First-principles data

Calculations on HfBaO2 [R3m, no. 160] with SevenNet-0 (machine-learned potential) (remark: without LO-TO splitting) yield a top optical phonon of 553 cm-1.
Calculations on AlBaSiH [P3m1, no. 156] (-2.4% biaxial strain in the (0001) plane) with SCAN yield a volume of 21 Å³/atom.
Calculations on ZrPbO2Se [P4/mmm, no. 123] with MACE-MPA-0 (machine-learned potential) yield a lowest optical phonon at the zone centre (negative if imaginary) of -142.4 cm⁻¹.
With LDA, we obtain for SnC [P63mc] (started as P63mc (form 1)) (remark: doubtful: it includes the strain energy of another functional's geometry) an energy relative to the R3m structure of -1.64 meV/atom.
With PBEsol, we obtain for CuRuBC [Amm2, no. 38] (on the lattice of CoCuBC) a calculated band gap of 0.0 eV.
Calculations on Sc6AlB2Sb [P4/mmm] with PBEsol yield a density of 3.781 g/cm³, a mean distance to the nearest neighbour of 2.476 Å, a lattice constant a of 4.589 Å, a lattice constant c of 9.175 Å and a mean distance from the Al site to its 12 nearest neighbours of 3.213 Å.
Calculations on manganese silicon nitride (MnSiN2) [Cm, no. 8] (-4.5% uniaxial strain along [001]) with PBE yield a net moment of 0.0 μB/atom.
Calculations on ordered Hf0.5Zr0.25Ti0.25O2 [P-42m, no. 111] with r²SCAN (remark: doubtful) yield a hole mass (harmonic mean over directions) of 2.376 m_e.
Calculations on W5Te8 [P-3m1, no. 164] with PBE yield a density of 10.21 g/cm³, a mean distance to the nearest neighbour of 2.724 Å, a lattice constant a of 7.268 Å, a lattice constant c of 6.895 Å and a mean distance from the W site to its first shell of neighbours of 2.830 Å.
Calculations on gallium monosulfide (GaS) [P63mc, no. 186] with PBE+D3(BJ) yield a density of 3.928 g/cm³, a mean distance to the nearest neighbour of 2.341 Å, a lattice constant a of 3.591 Å, a lattice constant c of 30.82 Å and a mean distance from the S site to its 3 nearest neighbours of 2.341 Å. As measured, GaS (hexagonal, P63/mmc) has a density of 3.75 g/cm³.
With PBE, we obtain for hexagonal disilver oxide [P-3m1, no. 164] (+1% uniaxial strain along [11-20]) a lattice constant a of 3.199 Å, a lattice constant c of 4.968 Å, a density of 8.683 g/cm³, a mean distance to the nearest neighbour of 2.340 Å, a shortest distance from Ag to its first shell of neighbours of 2.340 Å and a longest distance from Ag to its first shell of neighbours of 2.344 Å. In experiments on Ag2O (anti-CdI2 type, P-3m1), a = 3.072, c = 4.941 Å (high-temperature/high-pressure form). In experiments on unstrained Ag2O (cubic, Pn-3m), the density is 7.143 g/cm³ (289.8 K).
With PBEsol, we obtain for L12 PdFe3 [Pm-3m, no. 221] a volume of 12 Å³/atom. When PdFe3 (Pm-3m) is measured, the volume is 13.91 Å³/atom (diffraction).